Computed values

WVSe2Te2, two-dimensional crystal, +6% uniaxial strain along the shortest lattice vector; PBEsol (remark: doubtful); work function φ: 4.84 eV
ordered W0.75Mo0.25S2 (space group P-6m2); HSE06@PBE; theoretical VBM–CBM gap: 1.43 eV [experiment: W0.75Mo0.25S2 (alloy, P63/mmc): band gap 2.27 eV (1 layer, 300 K, scanning tunnelling spectroscopy)]
InGaNSb (space group Pmm2); PBE; mean atomic volume: 22.0 A^3/atom
ordered Si0.5Sn0.5 (space group P-3m1); PBEsol; mean Fermi velocity ⟨vF⟩: 4.810 10⁵ m/s; G_VRH: 19.24 GPa; Hill Young's modulus EH: 51.76 GPa; elastic tensor component C11: 71.55 GPa; elastic tensor component C12: 46.09 GPa; elastic tensor component C13: 38.57 GPa
alpha-gallia, under uniaxial strain of +2% in the [0001] direction, other dimensions fixed; r2SCAN; conduction-band effective mass: 0.24 mₑ [experiment: Ga2O3 (alpha (corundum, rhombohedral), R-3c): electron mass 0.316 m_e (film, along c, infrared ellipsometry)]
MgCdSTe (space group R3m), +1% biaxial strain in the (11-20) plane; LDA; theoretical lowest direct bandgap: 0.458 eV
wurtzite aluminium nitride (space group P6_3mc), using the WN cell parameters; PBE; elastic tensor component C11: 367.1 GPa; elastic tensor component C12: 139.4 GPa; elastic tensor component C13: -162.6 GPa; elastic tensor component C33: -313.8 GPa; elastic tensor component C44: 21.45 GPa [experiment: unstrained AlN (P63mc): C44 125 GPa; unstrained AlN (wurtzite, P63mc): C11 402.5 GPa, C12 149 GPa (298 K), C13 99 GPa (298 K), C33 387.6 GPa]
Ge3Si3N8 (space group C2), +1% biaxial strain in the (010) plane; PBE0@PBE; theoretical lowest direct bandgap: 5.211 eV